First-principles data

| crystal | symmetry | system | theory | remark | result | measured |
|---|---|---|---|---|---|---|
| HfAl7 | Fm-3m | - | r2SCAN+SOC | - | V/N 16.6 Å³/atom | - |
| open-framework Si (Si24) | Cmcm | +2.25% shear strain between [010] and [001] | WC | - | computed band gap 0.40 eV | unstrained Si (Cmcm): band gap 1.29 eV (powder, optical absorption edge) |
| MgPt2In | I4/mmm | - | DFT-HSE06 | - | minimum optical phonon frequency ω_min at the Γ point (imaginary modes negative) 78.07 1/cm | - |
| CsO | Immm | - | DFT-PBEsol | - | minimum optical phonon frequency ω_min at the Γ point (imaginary modes negative) 69.70 1/cm | - |
| Cu3GaY2O6 | C2/m | - | DFT-r2SCAN | - | formation enthalpy -2.21 eV/atom | - |
| Mo2S2SeTe | Cm | biaxial ε∥ = +1%, (100) plane | HSE06+D3(BJ) | - | V/N 18.8 Å³/atom | - |
| Ga3Pd2 | P-3m1 | constrained to the Pd2Al3 lattice | SCAN | - | computed band gap 0.00 eV | - |
| SrTe | P6_3/mmc | uniaxial strain ∥ [11-20]: -1.2% | GW (G0W0@r2SCAN) | - | computed band gap 3.15 eV | unstrained SrTe (Fm-3m): smallest direct gap 3.6 eV (optical spectroscopy) |
| AuAgRbKCs2P2 | P1 | - | TPSS | doubtful: it includes the strain energy of another functional's geometry | ΔH_mix relative to Cs2KRbAu2P2 (Pm) and Cs2KRbAg2P2 (Pm) -1.865 meV atom⁻¹ | - |
| Sn2CdBeP4 | I-4 | - | DFT-r2SCAN | - | cell parameter a 5.637 angstrom; lattice parameter c 11.35 angstrom; mass density 4.445 g/cm3; average nearest-neighbor distance ⟨dNN⟩ 2.335 angstrom; mean separation ⟨d⟩ between tin and its 4 closest neighbors 2.528 angstrom | - |
| TiAgCuSn | F-43m | - | DFT-PBEsol | - | minimum optical phonon frequency ω_min at the Γ point (imaginary modes negative) 114.8 1/cm | - |
| KS8 | I-4m2 | - | MS-B86bl | - | V/N 36.2 Å³/atom | - |
| NiTiSi | P4/nmm | - | DFT-HSE06 | - | computed band gap 0.00 eV | - |
| ZnLi2Br4 | I-4 | - | optB88-vdW | - | formation enthalpy -1.56 eV/atom | - |
| AlIn5N3P3 | P3m1 | - | DFT-r2SCAN | - | V/N 19.4 Å³/atom | - |
| PbRbSbCl6 | P312 | P = 0.5 GPa | BLYP | - | mean electronic dielectric constant ε∞ 3.296; orientationally averaged refractive index in the long-wavelength limit 1.815; birefringence Δn (ne − no) -0.180 | - |
| SnCu4 | I4/m | biaxial ε∥ = -0.8%, (001) plane | PET-MAD-S 1.6 (machine-learned potential) | - | energy relative to the unstrained structure 0.402 meV atom⁻¹; mean in-plane normal stress in the tension-positive convention -0.754 GPa | - |
| CoYLa | Immm | P = 8 GPa | DFT-r2SCAN | doubtful: the average over energy may be far from the value at the Fermi level itself, and can even change the other way | density of states within about 0.2 eV of the Fermi energy 0.815 states/eV per atom | - |
| InY4Zn2Al | R-3m | - | DFT-PBEsol | - | formation enthalpy -0.43 eV/atom | - |
| PdNiVTi5 | Pmm2 | biaxial ε∥ = +4.5%, (100) plane | DFT-PBEsol | - | density of states within about 0.2 eV of the Fermi energy 1.236 states/eV per atom; energy relative to the unstrained structure 46.88 meV atom⁻¹; mean in-plane normal stress in the tension-positive convention 10.24 GPa | - |
| LaPdCu2 | R3m | - | DFT (LDA) | - | density of states within about 0.2 eV of the Fermi energy 0.515 states/eV per atom; mean magnitude of the group velocity on the Fermi surface 4.145 10⁵ m/s | - |
| PbSnTi6 | Amm2 | - | DFT (LDA) | - | density of states within about 0.4 eV of the Fermi energy 1.242 states/eV per atom | - |
| Tl2MgBaCl6 | R-3 | - | MACE-MPA-0 (machine-learned potential) | - | formation enthalpy -1.82 eV/atom | - |
| Nb4V3Mo2 | P-3m1 | - | AM05 | - | computed band gap 0.00 eV | - |
| Al2Ni3As | R-3m | - | MACE-MPA-0 (machine-learned potential) | - | incompressibility 133 GPa | - |
| CdHgZn2Te4 | I-4 | - | r2SCAN+D3(BJ) | - | V/N 31.2 Å³/atom | - |
| PdNiSn4 | R-3m | - | DFT-r2SCAN | - | mass density 8.276 g/cm3; average nearest-neighbor distance ⟨dNN⟩ 2.712 angstrom; cell parameter a 4.498 angstrom; lattice parameter c 21.98 angstrom; mean Pd-site bond distance (CN = 8) 2.788 angstrom | - |
| V2TaHfGe2 | P4mm | - | SCAN+rVV10 | - | V/N 15.4 Å³/atom | - |
| Ta2Pt3 | I4/mmm | - | DFT-PBEsol | - | computed band gap 0.00 eV | - |
| SnIn4Sb | P4/mmm | - | HISS+SOC | - | computed band gap 0.00 eV | - |
| InZn2YMg | I-4m2 | - | DFT-r2SCAN | - | V/N 20.8 Å³/atom | - |
| BiLaRb2S4 | P2/m | - | DFT (LDA) | - | formation enthalpy -1.44 eV/atom | - |